Benchmark for norbergite-type Fe3BO6

Volume: lab: 9.60 Å³/atom (diffraction); 9.57 Å³/atom (diffraction) | calculated: r2SCAN+U 9.62 Å³/atom; hybrid DFT (HSE06) 9.54 Å³/atom; DFT (r2SCAN) 9.51 Å³/atom
Néel temperature: lab: 508 K | calculated: r2SCAN+U 419 K